DFT results

* CsCl-type MgPd (Pm-3m): r2SCAN D_calc 6.91 g/cc, cohesive energy per atom 3.62 eV/atom, density of states at the Fermi energy 0.40 per eV per atom
* CeTi2Si2 (I4/mmm): PBE D_calc 5.15 g/cc, formation energy with respect to competing phases 44 meV atom⁻¹, cohesive energy per atom 5.49 eV/atom, density of states at the Fermi energy 1.22 per eV per atom
* cubic CsScSiO4 (F-43m): DD-r2SCANH with spin-orbit coupling theoretical band gap Eg 8.0 eV
* NbIr3 (Pm-3m): PBE V/N 15 Å3/atom [observed: volume = 14.75 Å³/atom (diffraction)]
* triclinic Hg3SeS3 (P1): HSE06 theoretical lowest direct bandgap 1.84 eV
* AuTeI (P21/c): HSE06 theoretical lowest direct bandgap 1.45 eV [observed: optical gap = 0.9 eV (approximate value, spectral reflectance)]
* trigonal TaSeS (P-3m1): r2SCAN+rVV10 (remark: the magnetic order is undecided) largest atomic magnetic moment 0.34 Bohr magnetons, magnetization 0.14 T, modulus of the electron spin polarization P(EF) 42 %, energetic preference for ferromagnetism over the lowest-lying alternative ordering 0.0 meV per magnetic atom
* orthorhombic ferric vanadate (FeVO4) (C222_1): r2SCAN+U current spin polarization along the optimal direction 0.0 %, maximal altermagnetic spin-splitting energy 0.00 eV, average altermagnetic spin splitting 0.000 eV, stabilization energy of the best altermagnetic state over the best non-altermagnetic state -2.3 meV per magnetic atom
* W6Ni8Be15 (Fm-3m): r2SCAN D_calc 10.02 g/cc, formation energy with respect to competing phases 56 meV atom⁻¹, cohesive energy per atom 5.21 eV/atom, density of states at the Fermi energy 0.29 per eV per atom
* MnMoN2 (Pca21): r2SCAN V/N 11 Å3/atom
* rhombohedral cobalt sesquisulfide (Co2S3) (R-3c): r2SCAN ΔEf -0.5 eV/atom [observed: Co2S3 (phase not stated): formation enthalpy = -51 kcal/mol, or -0.442 eV/atom (298 K)]
* orthorhombic CoOs3Al5 (Cmcm): r2SCAN magnetic moment 0.0 μB per atom
* orthorhombic UMn4B4 (Immm): r2SCAN largest atomic magnetic moment 2.39 Bohr magnetons, magnetization 0.80 T, modulus of the electron spin polarization P(EF) 13 %
* cubic Ni2TaGa (Fm-3m): r2SCAN shear modulus μ 50 GPa, elastic modulus 140 GPa
* monoclinic Gd2MgGeO6 (P2_1/c): r2SCAN shear modulus μ 96 GPa, elastic modulus 244 GPa
* tetragonal chromium(II) sulfide (CrS) (P4_2/mmc): PBE D_calc 3.59 g/cc, cohesive energy per atom 3.98 eV/atom [observed: CrS (phase not stated): density = 4.09 g/cm³, cohesive energy = 824 kJ/mol (heats of formation)]
* monoclinic Ni2F7 (Cm): r2SCAN+U (remark: the magnetic order is undecided) magnetic moment 0.3 μB per atom
* hexagonal LuCo5 (P6/mmm): PBE largest atomic magnetic moment 1.60 Bohr magnetons, magnetization 1.04 T, modulus of the electron spin polarization P(EF) 82 %, energetic preference for ferromagnetism over the lowest-lying alternative ordering 70 meV per magnetic atom
* rhombohedral SrMgHf2O6 (R3): PBE0 theoretical lowest direct bandgap 7.36 eV, D_calc 7.30 g/cc, formation energy with respect to competing phases 80 meV atom⁻¹
* AgNiF3 (P63/mmc): PBE magnetic moment 0.0 μB per atom
* orthorhombic BaLaAgTe3 (Cmcm): HSE06 theoretical band gap Eg 1.6 eV
* CsCl-type GdAg: r2SCAN D_calc 8.99 g/cc, cohesive energy per atom 3.71 eV/atom, density of states at the Fermi energy 0.57 per eV per atom
* chalcopyrite lithium indium telluride: HSE06 with spin-orbit coupling Eg,dir − Eg (HSE06+SOC) 0.00 eV, HSE06 energy gap without minus with spin-orbit interaction 0.29 eV
* rhombohedral CaAuBi (R3m): r2SCAN D_calc 9.24 g/cc, formation energy with respect to competing phases 39 meV atom⁻¹, cohesive energy per atom 3.37 eV/atom, density of states at the Fermi energy 0.06 per eV per atom
* C15 titanium diberyllide: r2SCAN D_calc 3.29 g/cc, formation energy with respect to competing phases -38 meV atom⁻¹, cohesive energy per atom 4.35 eV/atom, density of states at the Fermi energy 0.34 per eV per atom [observed: density = 3.21 g/cm³ (powder, pycnometry)]
* SrY2BeO5 (I4/mcm): PBEsol, harmonic lowest non-acoustic phonon frequency at Γ using the PBEsol functional (negative values denote imaginary modes) 91 1/cm, PBEsol maximum zone-center phonon frequency without the nonanalytic term 716 1/cm, minimum phonon wavenumber over wave vectors that double the unit cell (DFT-PBEsol, negative when imaginary) 94 1/cm, PBEsol frequency of the most unstable phonon mode (negative, or 0 if no mode is unstable) 0 1/cm, maximum lattice vibrational frequency at the PBEsol level 838 1/cm, average phonon frequency (PBEsol) 352 1/cm
* orthorhombic La2LuFeO6 (Cmc2_1), neutral O vacancy: r2SCAN energy to create a vacancy of the most electronegative constituent 4.68 eV, change in net magnetic moment per vacancy -2 Bohr magnetons
* Pd5Cu10Sn3 (I4mm): r2SCAN D_calc 9.82 g/cc, formation energy with respect to competing phases 78 meV atom⁻¹, cohesive energy per atom 4.00 eV/atom, density of states at the Fermi energy 0.29 per eV per atom
* monoclinic FeOCl·2H2O (P2/c): r2SCAN+rVV10 largest atomic magnetic moment 3.67 Bohr magnetons, magnetization 0.00 T, energetic preference for ferromagnetism over the lowest-lying alternative ordering -228.9 meV per magnetic atom
* triclinic ordered CI2.5Cl4.5 (P1): HSE06 theoretical lowest direct bandgap 2.40 eV
* monoclinic Ra2AcBiO6 (C2/m): r2SCAN ΔEf -2.5 eV/atom
* Er3Au3Sb4 (I-43d): r2SCAN D_calc 11.03 g/cc, formation energy with respect to competing phases -41 meV atom⁻¹